{"formula": "Tl3AsS4 fangite", "xc": "HSE06+D3", "atomic volume [Å³ per atom]": 26, "measured": "volume = 27.39 Å³/atom (diffraction)"}